DFT results

| crystal | symmetry | case | experiment | theory | remark | result |
|---|---|---|---|---|---|---|
| Be<sub>2</sub>AuGaSe<sub>4</sub> | I-42m, No. 121 | - | - | LDA | - | calculated direct band gap 0.940 eV |
| LaOBr | P4/nmm | - | band gap 5.35 eV (powder, diffuse reflectance) | GGA-PBEsol | - | calculated direct band gap 3.634 eV |
| LiNbO3-type LiTaO<sub>3</sub> | - | uniaxially strained by +3% along [0001] | unstrained LiTaO3 (R3c): smallest direct gap 4.9 eV (298 K) | GGA-PBEsol | - | calculated direct band gap 3.728 eV |
| Al<sub>2</sub>O<sub>3</sub> | P6<sub>3</sub>/mmc, No. 194 | - | Al2O3 (α, R-3c): band gap 8.7 eV (single crystal) | HSE06 | - | calculated direct band gap 6.254 eV |
| SnSiGe<sub>2</sub> | R3m, No. 160 | at 1 GPa | - | HSE06 | doubtful | calculated direct band gap 0.312 eV |
| Li2SiS3 | Cc | - | - | GGA-PBEsol | - | calculated direct band gap 3.102 eV |
| InGaAl2N4 | I-4 | +1.5% biaxial strain parallel to (001) | - | HSE06 | - | calculated direct band gap 3.201 eV |
| Sc<sub>2</sub>SSe<sub>2</sub> | Immm, No. 71 | +3% equibiaxial strain in (001), other strain components zero | - | r2SCAN0 | - | calculated direct band gap 3.148 eV |
| PbTe | P63/mmc | +2.4% biaxial strain in the (11-20) plane, other dimensions held | unstrained PbTe (rocksalt, Fm-3m): smallest direct gap 0.32 eV (300 K) | LC-ωPBE+SOC | - | calculated direct band gap 3.352 eV; ΔE vs. the undeformed cell 13.05 meV atom⁻¹; half-trace of the in-plane stress tensor (compression negative) 2.441 GPa |
| InNbO4 | P2/c | +1.5% shear strain between [100] and [010] | - | CAM-B3LYP | - | calculated direct band gap 8.182 eV; ΔE vs. the undeformed cell 0.497 meV atom⁻¹; τ 0.882 GPa |
| Li<sub>2</sub>O | P4<sub>2</sub>/mnm, No. 136 | initial symmetry Pnnm | - | HSE06 | - | calculated direct band gap 5.100 eV |
| wurtzite AlN | P6<sub>3</sub>mc, No. 186 | uniaxially strained by +2% along [0001] | unstrained AlN (2H, P63mc): band gap 6.2 eV (direct) | LDA | - | calculated direct band gap 4.284 eV |
| Mg2Sc2MoWO8 | C2/m | - | - | r2SCAN+D3(BJ)-ATM | not the ground state | calculated direct band gap 1.055 eV |
| TiSnPtS6 | R3 | -2.4% biaxial strain in the (0001) plane | - | HSE06+D3(BJ) | - | calculated direct band gap 1.928 eV; ΔE vs. the undeformed cell 11.87 meV atom⁻¹; half-trace of the in-plane stress tensor (compression negative) -4.113 GPa |
| CsKLuInCl<sub>6</sub> | R3, No. 146 | same cell size and shape as CsKScInCl<sub>6</sub> | - | PBE0 | - | calculated direct band gap 4.949 eV |
| GaAl<sub>2</sub>BP<sub>4</sub> | P3m1, No. 156 | - | - | r2SCAN50 | - | calculated direct band gap 3.809 eV |
| ScAl<sub>2</sub>N<sub>3</sub> | I-4m2, No. 119 | uniaxially strained by -1.5% along [100] | - | GGA-PBEsol | - | calculated direct band gap 2.295 eV |
| B<sub>4</sub>NAs<sub>2</sub>Sb | I-42m, No. 121 | at 0.5 GPa | - | PBEsol+D3 | - | calculated direct band gap 1.352 eV |
| MgHfN2 | Pnma | - | - | HSE12 | - | calculated direct band gap 3.100 eV |
| H<sub>2</sub>GaCl<sub>5</sub> | P1, No. 1 | - | - | evGW0@r2SCAN | - | calculated direct band gap 8.311 eV |
| CsAgS | P-6m2, No. 187 | same cell size and shape as RbAgS | - | GGA-PBEsol | - | calculated direct band gap 0.749 eV |
| MgCdHgZnS<sub>4</sub> | Pm, No. 6 | - | - | HSE06 | - | calculated direct band gap 2.232 eV |
| In<sub>2</sub>Al<sub>3</sub>Sb<sub>5</sub> | I-4m2, No. 119 | at 1 GPa | - | GGA-PBEsol | - | calculated direct band gap 0.781 eV |
| BSiAsN<sub>4</sub> | R3, No. 146 | - | - | r2SCAN+rVV10 | - | calculated direct band gap 4.698 eV |